Simulation summary

TM gives a 2D sheet of Zr2TiS3Se3 an electron affinity of 5.38 eV.
r²SCAN+D3(BJ) predicts that the (10-10) surface of MgZn2O3 (P-3m1) (10.4 Å film) has an electron affinity of 5.07 eV.
r2SCAN meta-GGA predicts that orthorhombic GdCuO3(100) surface (#62) (6.2 Å slab) has an electron affinity of 5.48 eV.
r2SCAN meta-GGA predicts that tetragonal Ga3Al2As5(100) surface (#119) (8.0 Å slab) has an electron affinity of 4.01 eV.
HSE06 hybrid DFT gives orthorhombic LaTaN2O(010) surface (#57) (5.6 Å slab) an electron affinity of 1.81 eV.
rev-vdW-DF2 gives a 2D sheet of ε-indium monoselenide (1 ML) an electron affinity of 4.69 eV. Experimentally, InSe (layered, R3m) has an electron affinity of 4.45 eV (few layers).
DFT (PBEsol) gives tetragonal BeZnTe2(110) surface (#122) (6.2 Å slab) an electron affinity of 4.04 eV.
vdW-DF3-opt2 gives orthorhombic RbLiBr2(100) surface (#71) (6.4 Å slab) an electron affinity of 2.49 eV.
HISS+SOC predicts that the (11-20) surface of LiLuTe2 (R-3m) (14.7 Å film) has an electron affinity of 3.42 eV.
DFT (PBEsol) gives the (001) surface of La2WN4 (Fddd) (16.4 Å film) an electron affinity of 3.85 eV.
HSE06 hybrid DFT predicts that cubic CsVCl6(110) surface (#216) (17.7 Å slab) has an electron affinity of 5.94 eV.
TASK gives ilmenite-type magnesium metagermanate(10-11) surface (8.2 Å slab) an electron affinity of 1.62 eV.